At the PET-OMAD-S (machine-learned potential) level, MoZn (space group I4/mmm) (+2% biaxial strain in the (100) plane) shows a cell volume per atom of 14.9 Å3/atom.
At the r2SCAN meta-GGA level, Y2CoCu (space group P4/mmm) (remark: not the ground state) shows a cell volume per atom of 20.2 Å3/atom.
At the rVV10 level, C$_4$Te$_6$ (space group P2$_1$/c) shows a cell volume per atom of 27.4 Å3/atom.
At the HSE06 hybrid DFT level, Yb2O2S (space group P-3m1) (at 3 GPa) shows a cell volume per atom of 14.9 Å3/atom.
At the r2SCAN meta-GGA level, Mg$_2$Cu (space group P-3m1) shows a cell volume per atom of 18.3 Å3/atom. In the lab, Mg2Cu (Fddd) shows a volume of 18.22 Å³/atom (diffraction).
At the SevenNet-0 (machine-learned potential) level, In$_2$Ga$_3$As$_2$Sb$_3$ (space group Imm2) shows a cell volume per atom of 29.8 Å3/atom.
At the DFT (PBEsol) level, Ti$_3$Nb$_3$Pt$_2$ (space group R32) shows a cell volume per atom of 16.1 Å3/atom.
According to MACE-MPA-0 (machine-learned potential), Co$_2$SiGe (space group Cm) (-1.6% uniaxial strain parallel to [001]) has a cell volume per atom of 12.5 Å3/atom.